| crystal | symmetry | theory | result | observed |
|---|---|---|---|---|
| NbNi14Al | P4/mmm, #123 | r2SCAN meta-GGA | site moments (Nb) -0.13 μB | - |
| C10H18Cl3EuN2O5 | P-1, #2 | r2SCAN+rVV10 | site moments (Eu) 6.00 μB | - |
| ScFe2CoC | P4/mmm | r2SCAN meta-GGA | site moments (Sc) -0.10 μB; site moments (Co) 1.44 μB | - |
| CuMg30TiO32 | P4/mmm, #123 | r2SCAN+U | site moments (Ti) 0.68 μB | - |
| Fr2BaZn3F12 | R-3m, #166 | r2SCAN meta-GGA | site moments (Zn) 0.22 μB | - |
| Rb2NaCmBr6 | Fm-3m, #225 | r2SCAN+rVV10 | site moments (Cm) 6.72 μB | - |
| UNp2O6 | Immm, #71 | r2SCAN+U | site moments (U) 1.68 μB; site moments (Np) 2.70 μB | - |
| LaSc2Au3 | P4/mmm | r2SCAN meta-GGA | site moments (La) 0.07 μB | - |
| Sr3Ni2Zn2As4 | P-3m1, #164 | r2SCAN meta-GGA | site moments (Ni) 0.23 μB | - |
| C15 ZrFe2 | Fd-3m | r2SCAN meta-GGA | site moments (Zr) -0.72 μB; site moments (Fe) 2.51 μB | ordered moment = -0.32 μB (single crystal, for Zr, 4.2 K, polarized and unpolarized neutron diffraction), ordered moment = 1.56 μB (MgCu2 type, for Fe) |
| KCeGeSe4 | P21 | r2SCAN+rVV10 | site moments (Ce) 1.01 μB | - |
| RaEu2PdO5 | P4/mbm, #127 | r2SCAN meta-GGA | site moments (Eu) 6.03 μB; site moments (Pd) -0.06 μB | - |
| Ba8NiCu2 | C2/m | r2SCAN+rVV10 | site moments (Ni) 0.05 μB | - |
| CuZn2MnS4 | I-42m, #121 | r2SCAN meta-GGA | site moments (Cu) -0.23 μB; site moments (Mn) 3.93 μB; site moments (S) -0.05 μB | - |
| Sr2MnInSe5 | Cmc21, #36 | r2SCAN+rVV10 | site moments (Mn) 4.07 μB | - |
| Sc2CoRu3 | R-3m | r2SCAN meta-GGA | site moments (Sc) -0.11 μB; site moments (Co) 1.46 μB | - |
| MgHfCu2 | P4/mmm, #123 | r2SCAN meta-GGA | site moments (Hf) 0.15 μB | - |
| Ti2MoCo6Ni3 | R3m, #160 | r2SCAN meta-GGA | site moments (Mo) -0.36 μB; site moments (Ni) 0.20 μB | - |
| Rh4PdGa3 | P4/mmm | r2SCAN meta-GGA | site moments (Rh) 0.23 μB; site moments (Pd) 0.26 μB | - |
| Yb2Co3O8 | C2, #5 | r2SCAN+U | site moments (Yb) 0.93 μB | - |
| Y4Fe2InGe4 | C2/m | r2SCAN meta-GGA | site moments (Fe) 2.81 μB; site moments (In) -0.03 μB | - |
| FeCrIrO6 | P-31c, #163 | r2SCAN+U | site moments (Fe) 3.99 μB; site moments (Cr) 2.21 μB; site moments (Ir) -0.89 μB; site moments (O) -0.10 μB | - |
| YSc3 | Imm2, #44 | r2SCAN meta-GGA | site moments (Y) 0.31 μB | - |
| NaV3Cl8 | R-3m | r2SCAN+U+rVV10 | site moments (V) 2.28 μB | - |